Calculated properties

Calculations on Ti2Ge3C5 [R3m] with PET-OMAD-S (machine-learned potential) yield a softest optical mode frequency at q = 0 (negative if unstable) of 78.31 1/cm, a mean phonon thermal conductivity κph at a temperature of 300 K of 81.53 W/m-K, an in-plane (⊥ c) lattice thermal conductivity at 300 K of 104.6 W/m-K, a lattice contribution to the c-axis thermal conductivity at 300 K of 35.43 W/m-K and a Tr(κL)/3 at 300 K with zero isotopic mass variance of 132.7 W/m-K.
With DFT-r2SCAN, we obtain for KTaF6 [Fm-3m] a density ρ of 2.943 g cm⁻³, an average nearest-neighbor distance of 1.999 angstrom, a lattice parameter a of 9.102 angstrom and a minimum Ta–neighbor distance d_min of 1.907 angstrom.
Calculations on Hf4Al [I4/m] with SevenNet-0 (machine-learned potential) yield a ΔEf of -0.2 eV atom⁻¹.
With TM, we obtain for MnNi7 [Fm-3m] ((001)-plane biaxial strain: -0.75%) an electronic density of states near the Fermi level (within about 0.2 eV) of 1.032 states/eV per atom, a spin polarisation near the Fermi level of -63.05 % and a maximum local spin moment of 3.310 Bohr magnetons.
Calculations on CaO2 [Immm] with DFT-r2SCAN yield a mean atomic volume of 13 Å³/atom.
With DD-PBE0, we obtain for Al5P2AsN2 [I-4m2] a calculated Eg of 1.9 eV.
Calculations on BeZn2CdS4 [P-42m] with GLLB-SC yield a harmonic average of the effective mass of holes over crystal directions of 0.485 m₀.
With optB88-vdW, we obtain for SrHfO3 [Cmcm] (biaxially strained by +3% in the (001) plane, cell otherwise fixed) a strain-induced change in total energy of 24.00 meV per atom and a mean in-plane normal stress in the tension-positive convention of 8.689 GPa.
Calculations on Mn2InAl [P4/mmm] (on the lattice of Mn2InGa) with PET-OMat-S (machine-learned potential) yield a softest optical mode frequency at q = 0 (negative if unstable) of 109.6 1/cm.
With PET-OMAD-S (machine-learned potential), we obtain for ScInS2 [R-3m] a Debye temperature ΘD from the average sound velocity of 309.6 K.
Calculations on CdPbS2 [R3m] (at the lattice parameters of CdHgS2) with DD-r2SCANH yield a calculated Eg of 1.8 eV.
In the lab, BaMnGe (P4/nmm) at ambient pressure shows an ordered moment of 3.7 μB (for Mn, by neutron diffraction). Calculations on BaMnGe [P4/nmm] (external pressure of 2 GPa) with LDA+SOC yield an electronic density of states near the Fermi level (within about 0.2 eV) of 0.998 states/eV per atom, a maximum local spin moment of 2.147 Bohr magnetons and a largest absolute orbital contribution to an atom's magnetic moment of 0.030 Bohr magnetons.
Experimentally, unstrained Pt3Ag (Pm-3m) has a volume of 14.83 Å³/atom (diffraction). Calculations on L12 Pt3Ag ((001)-plane biaxial strain: +1.6%) with DFT (LDA) yield a mean atomic volume of 15 Å³/atom.
Calculations on HgPbF6 [R-3] with DFT-PBEsol (remark: doubtful) yield a density ρ of 6.493 g cm⁻³, a lattice parameter a of 5.468 angstrom and a c-axis length of 15.46 angstrom.
Calculations on Ru2Ni [P-3m1] (+2.4% biaxial strain in the (0001) plane, other dimensions held) with PET-OMat-S (machine-learned potential) yield a strain-induced change in total energy of 26.76 meV per atom and a mean in-plane normal stress in the tension-positive convention of 12.87 GPa.
With PET-MAD-S 1.6 (machine-learned potential), we obtain for LiYRhP [F-43m] a Voigt–Reuss–Hill shear modulus of 9.34 GPa, an aggregate Young's modulus Y (VRH) of 27.33 GPa, a C11 of 133.0 GPa, a C12 of 118.2 GPa, a C44 of 10.92 GPa and a polycrystalline Poisson's ratio ν (Hill average) of 0.463.